We ran r²SCAN on PbCdSn2Se4 (space group C2/m, No. 12) and found that its lowest optical phonon frequency at Γ (imaginary shown as negative) is 23.10 cm-1.

When Na2MgZnSTe2 (space group Cm, No. 8) is calculated with DFT-LDA, the calculated minimum direct band gap is 1.743 eV.

We ran HSE on CaYLiS3 (space group C2/m, No. 12) and found that its V/N is 21.1 Å³/atom.

When CuSbF6 (space group R-3) is calculated with HSE, the magnetic moment is 0.00 Bohr magnetons per atom.

When ordered Cs0.5Rb0.5InO2 (space group I-4, No. 82) is calculated with r²SCAN, the formation enthalpy is -1.68 eV atom⁻¹.

When Li2BiSbSe4 (space group P2/m, No. 10) is calculated with r²SCAN, the V/N is 23.8 Å³/atom.

When ZnBeSe2 (space group I-42d, No. 122) is calculated with r2SCAN+D3(BJ), the lowest optical phonon frequency at Γ (imaginary shown as negative) is 89.59 cm-1, the mean electronic dielectric constant ε_∞ is 6.006, the zero-frequency electronic refractive index (directional average) is 2.451 and the double refraction (n_e − n_o) is -0.033.

We ran rVV10 on Sn2In2Te5 (space group P-3m1) and found that its N(E) within ~0.2 eV of E_F is 0.303 states/eV per atom, its modulus of rigidity (Hill average) is 7.37 GPa, its modulus of elasticity (Hill average) is 20.65 GPa, its C11 is 54.78 GPa, its C12 is 28.54 GPa and its C13 is 26.38 GPa.

We ran PET-MAD-S 1.6 (machine-learned potential) on WC (space group Cmcm, No. 63) (in the unit cell of WB) and found that its lowest optical phonon frequency at Γ (imaginary shown as negative) is 59.57 cm-1.

Experimentally, FeCo2Ge (Fm-3m) has a formation enthalpy of -46 kJ/mol (give or take 0.022, at 298 K, by direct synthesis calorimetry). When L21 FeCo2Ge is calculated with GGA-PBEsol, the formation enthalpy is -0.18 eV atom⁻¹.

We ran r²SCAN on ordered Al2S2Te0.5Se0.5 (space group Cm, No. 8) and found that its conduction-band effective mass is 0.70 m_e.

We ran GGA-PBEsol on Zn2ZrTi (space group P4mm) and found that its formation enthalpy is -0.15 eV atom⁻¹.

When Ti3V2CrN6 (space group C2/m, No. 12) is calculated with r²SCAN, the V/N is 9.2 Å³/atom.

We ran GGA-PBEsol on ScGaAl2N4 (space group P-42m) and found that its Debye characteristic temperature from elastic data is 643.1 K.

When antifluorite Mg2C (ε_biax = +3% in the (001) plane) is calculated with vdW-DF-cx, the lowest optical phonon frequency at Γ (imaginary shown as negative) is 334.6 cm-1.

When AuAlS2 (space group R-3m) is calculated with r2SCAN0, the calculated band gap E_g is 3.46 eV.

We ran HSE on PdRh2Zn (space group I-4m2, No. 119) and found that its V/N is 13.8 Å³/atom.

We ran EV93 on CsCaBN2 (space group I-4m2, No. 119) and found that its calculated band gap E_g is 0.94 eV.

We ran GGA-PBEsol on CaAg2Sn3 (space group P6/mmm) (on the lattice of BaAg2Sn3) and found that its lowest optical phonon frequency at Γ (imaginary shown as negative) is -27.35 cm-1.

We ran rVV10 on BAl3N3Sb (space group P3m1, No. 156) (remark: without LO-TO splitting) and found that its ω_max(Γ) is 1085 cm-1.

We ran PET-OMat-S (machine-learned potential) on KMgAgTe2 (space group I-4m2, No. 119) and found that its modulus of rigidity (Hill average) is 6.35 GPa, its modulus of elasticity (Hill average) is 17.19 GPa, its C11 is 45.81 GPa, its C12 is 6.09 GPa, its C13 is 9.87 GPa and its C33 is 35.03 GPa.

As measured, RbCuC2 (P42/mmc) has a = 4.926, c = 8.285 Å (diffraction). When RbCuC2 (space group P42/mmc, No. 131) is calculated with HSE (remark: doubtful: two programs disagree under PBEsol), the unit-cell parameter c is 8.506 Å.

We ran HISS on ordered Sn0.375Ge0.625 (space group I-42m, No. 121) and found that its N(E) within ~0.4 eV of E_F is 0.362 states/eV per atom.

When Y2Ni2Te (space group P-6m2, No. 187) (ε_biax = +2% in the (0001) plane) is calculated with HSE, the V/N is 22.8 Å³/atom.